Computed values

Compound	Symmetry	System	observed	Theory	Remark	Result
Ag2CdSSnTe3	Cm, No. 8	-2% [010] uniaxial strain	-	HSE06	-	computed bandgap 0.40 eV
rubidium gold chloride Rb4AuCl3	Pm-3m, No. 221	-	-	HSE06	-	atomic volume 38.9 Å^3/atom
intermetallic NiSn2	I4/mcm, No. 140	-	-	SG4	-	atomic volume 18.4 Å^3/atom
rubidium thallium gold telluride RbTlAu2Te2	C2/m, No. 12	-	-	HSE03	-	computed bandgap 0.00 eV
niobium tantalum tungsten silicide NbTaW2Si2	Fmm2, No. 42	-	-	PBEsol	-	incompressibility 252 GPa
CdI2-type SiS2	P-3m1	+3% biaxial strain in the (0001) plane, other dimensions held	unstrained SiS2 (bulk chain structure of edge-sharing tetrahedra, Ibam): highest zone-centre phonon = 630 cm⁻¹ (Raman)	r2SCAN+D3(BJ)	without LO-TO splitting	highest phonon wavenumber at q = 0 (without LO–TO splitting) 545 cm⁻¹
ScCuIn	P63/mmc	-	-	mBEEF	-	formation energy -0.43 eV per atom
zirconium titanium silicide ZrTiSi2	Pmc21, No. 26	-	-	PBEsol	-	lowest q = 0 optical phonon frequency ν_opt (minus sign if imaginary) 144.5 cm⁻¹; electron-phonon coupling constant λ 0.134; electronic mean free path at T = 300 K 14.53 nm
PbO2 (lead(IV) oxide)	I41/amd, No. 141	+3% (100) biaxial strain	-	PBEsol	-	lowest q = 0 optical phonon frequency ν_opt (minus sign if imaginary) 71.92 cm⁻¹
CdTe (cadmium telluride)	-	-	bulk modulus = 42 GPa (cubic ZnS type, mean cation polyhedral modulus, equals crystal's by symmetry)	LDA	-	incompressibility 46 GPa
MgGa2Te2Se2	C2	-	-	SevenNet-0 (machine-learned potential)	-	atomic volume 29.3 Å^3/atom
intermetallic Ru2AuAl3	Cmmm, No. 65	-	-	vdW-DF3-opt1	-	electronic density of states near the Fermi level (within about 0.2 eV) 0.212 states/eV per atom
cesium platinum carbide Cs2PtC2	P-3m1, No. 164	-	-	HSE06	-	computed bandgap 2.00 eV
Cu4SiGeS4Te2	Cm	-	-	r2SCAN	-	harmonic average of the effective mass of holes over crystal directions 0.302 m_0; highest Gamma-point phonon wavenumber of the calculated cell 509.6 cm⁻¹; energy of mixing ΔE_mix (reference states: Cu2GeS2Te and Cu2SiS2Te, both in space group Imm2) 0.795 meV atom⁻¹
intermetallic Zn7Sn3	C2/m, No. 12	-	-	PBEsol	-	density 7.253 g/cm^3; nearest-neighbor distance averaged over all atoms 2.606 Å; lattice constant a 14.11 Å; lattice parameter b 3.926 Å; cell parameter along the c axis 7.264 Å; cell angle beta (conventional cell) 112.2 deg
intermetallic SrAu2Sn	R-3m, No. 166	-	-	PBEsol	doubtful	Drude plasma energy ħω_p along the c axis 2.793 eV; c-axis resistivity–mean free path product 42.43 10⁻¹⁶ Ω m²
AgCuHgSe4Sn	I-4, No. 82	-	-	MS2	doubtful: it includes the strain energy of another functional's geometry	formation energy -0.21 eV per atom
calcium palladium antimonide CaPd2Sb	R-3m, No. 166	in the SrPd2Sb lattice	-	LDA+SOC	-	electronic density of states near the Fermi level (within about 0.2 eV) 0.446 states/eV per atom; ⟨v_F⟩ 6.133 10⁵ m/s
Al2SSe2	I41md	on the lattice of Ga2SSe2	-	HSE06	-	computed bandgap 3.63 eV
rubidium potassium magnesium arsenide RbKMg2As2	P4mm, No. 99	in the RbKMg2P2 lattice	-	PBEsol	-	computed minimum vertical band gap 1.482 eV
TaNbNi2	P4/mmm	-	-	r2SCAN	-	phonon-limited basal-plane resistivity at 300 K 17.34 uOhm cm; c-axis resistivity due to electron-phonon scattering at 300 K 14.91 uOhm cm; electron-phonon coupling constant λ 0.625; electronic mean free path at T = 300 K 4.304 nm
intermetallic HfCuNi3Zn	R3m, No. 160	-	-	HSE03+SOC	-	electronic density of states near the Fermi level (within about 0.2 eV) 0.488 states/eV per atom
C2LiO2	C2/m, No. 12	+2% (010) biaxial strain	-	HSE06	without LO-TO splitting	highest phonon wavenumber at q = 0 (without LO–TO splitting) 1890 cm⁻¹
Bi3ScSe3Te3	R3m, No. 160	-	-	r2SCAN+D3(BJ)	-	average electron effective mass 0.27 m_0
MgZn3Te4	P3m1	-	-	PBEsol	doubtful	phonon thermal conductivity along the c-axis at 300 K 7.682 W m-1 K-1
intermetallic Ta2Cu	I4/mmm, No. 139	-	-	AM05	-	electronic density of states near the Fermi level (within about 0.2 eV) 0.712 states/eV per atom; ⟨v_F⟩ 4.964 10⁵ m/s
tetragonal scheelite BVO	-	-2% (001) biaxial strain	unstrained BiVO4 (Pbcn): volume = 13.51 Å³/atom (diffraction)	r2SCAN+D3(BJ)-ATM	-	atomic volume 12.4 Å^3/atom
NbRuIrCo	Pmmm	+1.6% biaxial strain in the (001) plane, other dimensions held	-	PBEsol+SOC	-	computed bandgap 0.00 eV
cesium barium platinum oxide Cs2BaPtO4	I-4m2, No. 119	-	-	PBEsol	-	atomic volume 19.7 Å^3/atom
ScI3	R-3	+1.5% biaxial strain in the (0001) plane	-	r2SCAN+D3(BJ)	-	ε_⊥ (normal to the (0001) plane) -0.524 %
intermetallic TaHfMoRh	P4mm, No. 99	-	-	HSEsol	-	atomic volume 16.5 Å^3/atom
intermetallic PtAg4Sn	C2/m, No. 12	-	-	LDA	doubtful	electronic density of states near the Fermi level (within about 0.2 eV) 0.303 states/eV per atom